Computed values

In experiments on undoped Zn0.5Mg0.5Ga2O4 (alloy, spinel, Fd-3m), the optical gap is 4.75 eV (single crystal, 298 K, direct, from α² extrapolation, optical absorption). HSE06 hybrid DFT gives a neutral O self-interstitial in MgZnGa4O8 in C2/m, monoclinic (28 atoms per supercell) a calculated largest gap near EF of 3.748 eV and a calculated gap between the highest occupied and lowest unoccupied levels of 3.748 eV. HISS gives a neutral O vacancy (4-fold site) in MgCoCuO4 in Imma (28-atom cell) a calculated largest gap near EF of 1.570 eV, a calculated gap between the highest occupied and lowest unoccupied levels of 1.570 eV, a net μ_spin per cell of 8 μB and a largest local spin magnetic moment μ_spin of 1.756 μB. GW (G0W0@r²SCAN) predicts that a neutral Se monovacancy (3-fold site) in Ga2SSe2 in Cm, monoclinic (30 atoms per supercell) has a calculated largest gap near EF of 1.053 eV and a calculated gap between the highest occupied and lowest unoccupied levels of 1.053 eV. HSE06 hybrid DFT predicts that a S-for-Te substitution (site 3 of 4) in Cd2ZnSeTe2 in P3m1, trigonal (1 in every 16 substituted) has a calculated largest gap near EF of 1.044 eV and a calculated gap between the highest occupied and lowest unoccupied levels of 1.044 eV. B3PW91 gives a neutral Se monovacancy (site 2 of 6) in KP2BiSe6 in P21, monoclinic (40 atoms per supercell) a calculated largest gap near EF of 2.637 eV and a calculated gap between the highest occupied and lowest unoccupied levels of 2.637 eV. DD-PBE0 predicts that a neutral H monovacancy in Ba4N2HBr in R-3m, rhombohedral (32 atoms per supercell) has a calculated largest gap near EF of 1.296 eV, a calculated gap between the highest occupied and lowest unoccupied levels of 1.296 eV, a net μ_spin per cell of 1 μB and a largest local spin magnetic moment μ_spin of 0.037 μB. vdW-DF-cx predicts that a neutral P monovacancy in ordered AlP0.2Sb0.8 in I-4, tetragonal (40 atoms per supercell) has a calculated largest gap near EF of 0.611 eV. HSE06@PBE gives GaAl5As6 in Pmm2, orthorhombic a calculated largest gap near EF of 2.065 eV and a calculated gap between the highest occupied and lowest unoccupied levels of 2.065 eV. HSE06 hybrid DFT gives Ga3Al4BN8 in Cm, monoclinic a calculated largest gap near EF of 4.279 eV and a calculated gap between the highest occupied and lowest unoccupied levels of 4.279 eV. AK13 gives Ba2Ca2As2O in I4/mmm, tetragonal a calculated largest gap near EF of 1.715 eV and a calculated gap between the highest occupied and lowest unoccupied levels of 1.715 eV. When La2O3 (P-3m1) is measured, the band gap is 5.34 eV (optical spectra). DD-r²SCANH gives hexagonal lanthanum(III) oxide a calculated largest gap near EF of 6.117 eV and a calculated gap between the highest occupied and lowest unoccupied levels of 6.117 eV. PBE0 predicts that a Ru-for-Sn substitution in Sn6SiO8 in I-4m2, tetragonal (1 in every 12 substituted) has a calculated largest gap near EF of 2.156 eV and a calculated gap between the highest occupied and lowest unoccupied levels of 2.156 eV. Measurements on AlN (P63mc) find a band gap of 6.2 eV (wurtzite, 300 K, direct). r²SCAN50 predicts that wurtzite AlN in P63mc has a calculated largest gap near EF of 8.663 eV and a calculated gap between the highest occupied and lowest unoccupied levels of 8.663 eV. In the lab, undoped SrY2O4 (Pnma) shows a band gap of 6.1 eV (vacuum-ultraviolet reflectance). r²SCANh predicts that a Na-for-Sr substitution in strontium yttrate (SrY2O4) in Cmcm, orthorhombic (with 16.7% sodium) has a calculated largest gap near EF of 4.088 eV, a net μ_spin per cell of 1 μB and a largest local spin magnetic moment μ_spin of 0.135 μB. rev-vdW-DF2 predicts that silver tetrathioarsenate (Ag3AsS4) in I-42m, tetragonal has a calculated largest gap near EF of 0.383 eV and a calculated gap between the highest occupied and lowest unoccupied levels of 0.383 eV. HSE06 hybrid DFT predicts that a neutral P vacancy in BeSnPAs in Cc (32-atom cell) has a calculated largest gap near EF of 0.643 eV and a calculated gap between the highest occupied and lowest unoccupied levels of 0.000 eV. HSE06+D3(BJ) gives a neutral Nb antisite on the As site in AsNbO4 in P-1, triclinic (36 atoms per supercell) a calculated largest gap near EF of 2.257 eV, a calculated gap between the highest occupied and lowest unoccupied levels of 0.735 eV, a net μ_spin per cell of 2 μB and a largest local spin magnetic moment μ_spin of 0.651 μB. DFT-LDA predicts that a neutral Br monovacancy (2-fold site) in CsLaIn2Br6 in R3, rhombohedral (30 atoms per supercell) has a calculated largest gap near EF of 1.864 eV and a calculated gap between the highest occupied and lowest unoccupied levels of 0.216 eV. HSE06 hybrid DFT gives ScZn3AlO6 in R3m, rhombohedral a calculated largest gap near EF of 3.912 eV and a calculated gap between the highest occupied and lowest unoccupied levels of 3.912 eV. DFT (PBEsol) gives BeGaAlTe4 in I-4, tetragonal a calculated largest gap near EF of 0.839 eV and a calculated gap between the highest occupied and lowest unoccupied levels of 0.839 eV. r2SCAN meta-GGA gives a Se-for-S substitution (site 4 of 4) in RbIn5S8 in C2/m, monoclinic (1 in every 16 substituted) a calculated largest gap near EF of 1.828 eV and a calculated gap between the highest occupied and lowest unoccupied levels of 1.828 eV. HSE12 predicts that a Sb-for-Se substitution (site 2 of 4) in ordered In0.25Ga0.75Se in Pmm2, orthorhombic (1 in every 16 substituted) (remark: doubtful) has a calculated largest gap near EF of 1.169 eV, a net μ_spin per cell of 0.000 μB and a largest local spin magnetic moment μ_spin of 0.000 μB. DD-r²SCANH predicts that a neutral Cd monovacancy (site 2 of 3) in Cd3Ga2GeO8 in Cm, monoclinic (28 atoms per supercell) (remark: doubtful) has a calculated largest gap near EF of 1.473 eV. HSE06 hybrid DFT predicts that a Tl-for-In substitution (next to 2 As and 2 Te) in AgIn3As2Te2 in P-4m2, tetragonal (1 in every 12 substituted) has a calculated largest gap near EF of 0.376 eV and a calculated gap between the highest occupied and lowest unoccupied levels of 0.376 eV.